Simulation summary

We ran LAK on YNbGa (space group P4/nmm) and found that its density of states within about 0.2 eV of the Fermi level is 0.486 states/eV per atom.
We ran MACE-MPA-0 (machine-learned potential) on BaAu$_2$B$_2$ (space group I4/mmm) and found that its shear modulus (Hill average) is 16.79 GPa, its Young's modulus (Hill average) is 45.17 GPa, its elastic constant C11 is 98.89 GPa, its elastic constant C12 is 9.22 GPa, its elastic constant C13 is 35.04 GPa and its elastic constant C33 is 82.64 GPa.
When ScLaPt$_2$Al$_2$ (space group P$\bar{3}$m1) (at 12 GPa) is calculated with r²SCAN, the lowest optical phonon at the zone centre (negative if imaginary) is 85.65 cm⁻¹.
We ran r²SCAN on Be$_2$Zn$_3$S$_4$Se (space group I$\bar{4}$m2) (+2.4% shear strain between [100] and [001]) and found that its lowest optical phonon at the zone centre (negative if imaginary) is 73.96 cm⁻¹, its mean electronic relative permittivity is 5.375 and its long-wavelength refractive index (mean over directions) is 2.318.
When Fe2TaGe (space group Fm-3m) is calculated with WC, the density of states within about 0.2 eV of the Fermi level is 0.674 states/eV per atom, the mean Fermi velocity is 1.534 10⁵ m/s, the spin polarisation near the Fermi level is 98.39 % and the largest spin moment on one atom is 0.596 μB.
When Au$_2$Tl$_2$I$_3$Br$_5$ (space group P1) is calculated with HSE (remark: doubtful: it includes the strain energy of another functional's geometry), the energy of mixing from AuTlBr4 and AuTlI4 in the C2/m structure is 1.969 meV/atom.
When Ca$_2$Li$_2$SeTeF$_2$ (space group P4mm) is calculated with GGA-PBEsol, the static dielectric constant is 13.0.
When WRh$_6$Sn (space group P4/mmm) is calculated with GGA-PBEsol, the lowest optical phonon at the zone centre (negative if imaginary) is 104.8 cm⁻¹, the resistivity from phonons at 300 K (in the basal plane) is 15.41 μΩ cm, the resistivity from phonons at 300 K (along c) is 21.86 μΩ cm, the electron-phonon coupling constant λ is 0.297 and the electrons' mean free path at 300 K is 7.500 nm.
We ran AM05 on CeCuGe (space group P6$_3$/mmc) (-1.6% biaxial strain in the (0001) plane) and found that its density of states within about 0.2 eV of the Fermi level is 2.533 states/eV per atom, its spin polarisation near the Fermi level is 74.01 %, its largest spin moment on one atom is 0.686 μB, its energy relative to the unstrained cell is 3.413 meV/atom and its mean in-plane stress, positive in tension is -1.791 GPa. Experiment gives unstrained CeCuGe (P63/mmc) an ordered moment of 1.11 μB (for Ce, 1.5 K, neutron powder diffraction).
We ran PET-OMat-S (machine-learned potential) on LaInAlGe2 (space group P3m1) and found that its bulk modulus is 55 GPa.
We ran GGA-PBEsol on TiMo2VSi4 (space group Pmm2) and found that its formation energy is -0.41 eV/atom.
When AuCuBr$_6$ (space group R$\bar{3}$) is calculated with GGA-PBEsol, the elastic constant C44 is 11.10 GPa, the Poisson's ratio (Hill average) is 0.325, the longitudinal speed of sound in a polycrystal is 2.318 km/s, the transverse speed of sound in a polycrystal is 1.179 km/s and the elastic Debye temperature is 132.8 K.
We ran MS-B86bl on EuGe2-type barium silicide and found that its volume is 25.7 Å³/atom. Experimentally, BaSi2 (P-3m1) has a volume of 25.20 Å³/atom (diffraction).
When CaLa2Se4 (space group Fd-3m) (on the lattice of SrLa2Se4) is calculated with HSE, the theoretical band gap is 3.16 eV.
When TiFeTe (space group F$\bar{4}$3m) is calculated with GGA-PBEsol, the theoretical band gap is 0.96 eV.
When Li$_2$PbGeSe$_4$ (space group I$\bar{4}$2m) is calculated with vdW-DF3-opt2, the volume is 23.6 Å³/atom.